Calculated properties

When Mn$_{3}$Pt$_{4}$Al (space group #139) is calculated with r²SCAN+SOC, the MAE/V is 4.68 MJ/m³ and the anisotropy energy E$_{ani}$ is 1.1 meV per magnetic atom.
We ran r²SCAN+rVV10 on vanadyl trifluoride (space group #8) and found that its atomic volume is 12.1 Å^3/atom. Measurements on VOF3 (P21/c) find a volume of 13.02 Å³/atom (183 K, diffraction).